Simulation summary

InTlNSb (P3m1, no. 156)
functional: GGA-PBEsol
ΔHf: 0.24 eV per atom

calcite-type sodium nitrate, at 8 GPa
functional: DFT-LDA
frequency of the lowest Γ-point optical mode (negative values denote imaginary frequencies): -59.54 cm-1

CaMg₂Bi₂ intermetallic (P3̄m1, no. 164)
functional: PBEsol+D3
calculated minimum direct band gap: 0.370 eV

lithium silver tantalum oxide (LiAgTa₂O₆) (R3, no. 146), -2% biaxial strain in the (0001) plane
functional: MACE-MPA-0 (machine-learned potential)
energy relative to the unstrained structure: 7.137 meV/atom
direction-averaged in-plane stress σip (positive for tension): -4.992 GPa

AuCdSn₂ intermetallic (P6̄m2, no. 187), P-6m2 order with 75% unlike pairs
functional: PET-OMAD-S (machine-learned potential)
relative energy vs. the P6̄m2 ordering with 50% heteroatomic pairs: -15.11 meV/atom

titanium bismuth iron oxide (TiBiFe₂O₆) (R3, no. 146)
functional: GGA-PBE
ΔHf: -1.68 eV per atom

WMo intermetallic (Cmmm, no. 65), on the lattice of TaMo
functional: r²SCAN
average DOS within approximately ±0.2 eV of the Fermi level: 0.475 states/eV per atom
average vF: 7.899 10⁵ m/s

sodium nickel chloride (Na₂NiCl₄) (I4₁/amd, no. 141), spins alternating (001) planes
functional: HSE
net magnetization: 0.00 Bohr magnetons per atom

Pt₈GeSi₇ (Cm, no. 8), +0.5% biaxial strain in the (010) plane
functional: PET-OMAD-S (machine-learned potential)
average volume per atom: 15.1 Å³ per atom

Cd₄S₂SeTe (P3m1, no. 156), P3m1 order with 40% unlike pairs
functional: MACE-MPA-0 (machine-learned potential)
average volume per atom: 29.8 Å³ per atom

calcium iron manganese oxide (CaFe₂Mn₂O₈) (C2/m, no. 12)
functional: PBE+U
ΔHf: -1.97 eV per atom

MgAl2O4 (R3m), -1.5% biaxial strain in the (0001) plane
functional: LAK
hole conductivity effective mass (directional harmonic mean): 1.670 m₀
energy relative to the unstrained structure: 6.802 meV/atom
direction-averaged in-plane stress σip (positive for tension): -7.471 GPa

wurtzite boron nitride, -2% biaxial strain in the (11-20) plane
functional: GGA-PBEsol
average volume per atom: 5.7 Å³ per atom
measured: unstrained BN (F-43m): volume = 5.91 Å³/atom (diffraction)

Ta₂CN (P3m1, no. 156), -2% biaxial strain in the (0001) plane
functional: MACE-MPA-0 (machine-learned potential)
average volume per atom: 12.8 Å³ per atom

B2 AgMg
functional: GGA-PBEsol
average volume per atom: 17.6 Å³ per atom
measured: volume = 18.00 Å³/atom (diffraction)

FeNi2TeO6 (R3)
functional: GGA-PBE
maximum local spin moment: 3.702 μB

Ni₆SbS₂ (I4mm, no. 107)
functional: r²SCAN
average DOS within approximately ±0.2 eV of the Fermi level: 0.752 states/eV per atom

hafnium titanium silicide (HfTi₃Si₄) (Pmmm, no. 47)
functional: RPBE
remark: doubtful: the k-mesh, or the interpolation on it, may be too coarse
average DOS within approximately ±0.2 eV of the Fermi level: 0.553 states/eV per atom

HgGa intermetallic (Aem2, no. 39)
functional: GGA-PBE
average volume per atom: 24.5 Å³ per atom

lead tin selenide (PbSn₄Se₅) (I4/mmm, no. 139)
functional: optB88-vdW
ΔHf: -0.50 eV per atom

GaAlO3 (I4/mcm)
functional: mBJ
calculated bandgap: 2.22 eV
measured: GaAlO3 (alloy, R-3c): band gap = 6.45 eV (film, XPS energy-loss onset)

CuAu-ordered GaAlN₂ (P4̄m2, no. 115)
functional: HSE03
calculated bandgap: 3.95 eV

GeSi₃ (R3m, no. 160), at 3 GPa
functional: GGA-PBEsol
remark: without LO-TO splitting
ω_max(Γ): 509 cm-1
measured: Si0.75Ge0.25 (diamond-type random alloy, Fd-3m): highest zone-centre phonon = 502 cm⁻¹ (film, 300 K, Raman scattering)

FeIrPtNi intermetallic (P2/m, no. 10)
functional: GGA-PBEsol
remark: not the ground state
calculated density: 16.00 g/cm3
⟨dNN⟩: 2.606 angstrom
cell length a: 4.476 angstrom
unit cell dimension b: 2.671 angstrom
unit-cell parameter c: 4.624 angstrom
interaxial angle β in the conventional cell: 109.6 deg